Simulation summary

| compound | space group | case | measured | theory | remark | result |
|---|---|---|---|---|---|---|
| Li2AuTaSe2S2 | Fmm2 | - | - | PET-MAD-S 1.6 (machine-learned potential) | - | average volume per atom 23.5 Å³/atom |
| Ir2PtAl3 | P4/mmm | - | - | DFT-LDA | - | bulk modulus B_0 239 GPa |
| CoSc2O | R-3m | under uniaxial strain of -3% in the [0001] direction | - | PET-OMat-S (machine-learned potential) | - | average volume per atom 14.3 Å³/atom |
| Si5Ge6C | Pm | - | - | HSE12 | - | average volume per atom 19.5 Å³/atom |
| CeSeF | P6_3/mmc | - | - | r²SCAN | - | ΔE_f -3.16 eV per atom |
| TlAlPo2 | I4/mcm | +1.5% equibiaxial strain in (001) | - | GGA-PBEsol | - | average volume per atom 32.2 Å³/atom |
| SnPt2SSe5 | P3m1 | - | - | r2SCAN+D3(BJ) | - | a 3.731 angstrom; unit-cell parameter c 16.70 angstrom; density ρ 7.722 g/cm³; mean nearest-neighbour (NN) spacing 2.550 angstrom; minimum first-shell coordination distance d_min of Sn 2.597 angstrom; maximum first-shell bond length around tin 2.684 angstrom |
| Ga5NAs3Sb | R3m | - | - | HSE | doubtful: it includes the strain energy of another functional's geometry | ΔE_f -0.18 eV per atom |
| Cd2Sn2PSb3 | C2 | +2.4% biaxial strain in (001), no Poisson relaxation | - | GGA-PBEsol | - | strain energy 11.05 meV/atom; ⟨σ_∥⟩ (tension positive) 2.301 GPa |
| MnIrNiAl | Pmmm | - | - | HSE | doubtful: it relaxed to a cell whose proportions differ from the given one's by over 8% | ΔE_f -0.72 eV per atom |
| MnCo4Ga3 | Pmmm | - | - | GGA-PBEsol | - | average DOS within approximately ±0.2 eV of the Fermi level 0.553 states/eV per atom; DOS spin polarization near E_F 43.56 %; largest on-site spin moment 2.822 Bohr magnetons |
| rock-salt columbium carbide | - | - | volume 11.16 Å³/atom (diffraction) | SevenNet-l3i5 (machine-learned potential) | - | average volume per atom 11.4 Å³/atom |
| CaPdO3 | P6_3/mmc | pressurized to 8 GPa | - | HSE | - | a 5.134 angstrom; unit-cell parameter c 5.181 angstrom; density ρ 5.462 g/cm³; mean nearest-neighbour (NN) spacing 2.084 angstrom; minimum first-shell coordination distance d_min of O 1.963 angstrom; maximum first-shell bond length around oxygen 1.963 angstrom |
| Cu6PbWS8 | F-43m | - | - | PET-OMAD-S (machine-learned potential) | - | lowest Γ-point phonon frequency excluding acoustic modes (imaginary reported as negative) 52.56 cm-1 |
| magnesium metasilicate ilmenite | - | - | MgSiO3 (enstatite, Pbca): band gap 8.8 eV (300 K, normal-incidence specular reflectance) | HSE | - | calculated bandgap 8.20 eV |
| Ag3CuRu2 | Amm2 | +1.5% biaxial strain in the (001) plane, other dimensions held | - | DFT-LDA | - | average DOS within approximately ±0.2 eV of the Fermi level 1.397 states/eV per atom; DOS spin polarization near E_F -8.76 %; largest on-site spin moment 0.417 Bohr magnetons |
| Cd2SeO | P-4m2 | - | - | r²SCAN | - | bulk modulus B_0 72 GPa |
| HfSSe | - | sheet | - | GGA-PBEsol | - | conduction band minimum below the vacuum level 5.03 eV |
| Al3P2As | C2/m | C2/m order | - | LAK | doubtful: it includes the strain energy of another functional's geometry | configurational energy (Immm ordering taken as zero) 1.221 meV/atom |
| Cs2GaInI6 | P4/mmm | on the lattice of Cs2LuInI6 | - | r²SCAN | - | mean nearest-neighbour (NN) spacing 3.297 angstrom; mean Ga-site bond distance (CN = 6) 3.186 angstrom |
| C8H8BrNO2 | P2_1 | pressurized to 4 GPa | C8H8BrNO2 (P21) at ambient pressure: volume 10.97 Å³/atom (296 K, diffraction) | r2SCAN+D3(BJ) | - | average volume per atom 8.6 Å³/atom |
| BaCa3O4 | Pm-3m | - | - | WC | - | Voigt-Reuss-Hill Poisson ratio ν_VRH 0.247; polycrystalline P-wave velocity 6.548 km s⁻¹; v_t (polycrystal) 3.795 km s⁻¹; elastic Debye temperature θ_D 498.2 K |
| GdCr2Ge2 | I4/mmm | - | - | rMS-RPBEl | - | ΔE_f -0.45 eV per atom |
| V6PdPt | Pm-3 | - | - | revTPSS | - | calculated bandgap 0.00 eV |
| Pd4Cd3 | R-3 | - | - | GGA-PBEsol | - | calculated bandgap 0.00 eV |
| Zn3Sn3Se4Te2 | C2/m | - | - | r²SCAN | - | average DOS within approximately ±0.4 eV of the Fermi level 0.215 states/eV per atom |
| Pb3V2O7 | I4/mmm | - | - | r²SCAN | - | density ρ 8.983 g/cm³; mean nearest-neighbour (NN) spacing 2.114 angstrom; a 3.876 angstrom; unit-cell parameter c 20.56 angstrom; average distance from the Pb site to its first coordination shell 2.718 angstrom |
| CaY2Au2AgIn3 | Ima2 | - | - | BEEF-vdW | doubtful: it includes the strain energy of another functional's geometry | ΔE_f -0.58 eV per atom |
| Pd5AgP | P4/mmm | - | - | DFT-LDA | - | average DOS within approximately ±0.2 eV of the Fermi level 0.469 states/eV per atom |
| Mg2Y3 | P4/mmm | - | - | r²SCAN | doubtful | 193 nm refractive index 1.290 |
| AgAlSiTe4 | I-4 | under uniaxial strain of +2.4% in the [001] direction | - | HSE | - | average volume per atom 31.2 Å³/atom |
| A15 wolfram | - | -1.5% [110] uniaxial strain, lateral dimensions fixed | - | r²SCAN | - | strain energy 5.998 meV/atom; tension-positive uniaxial stress -7.968 GPa |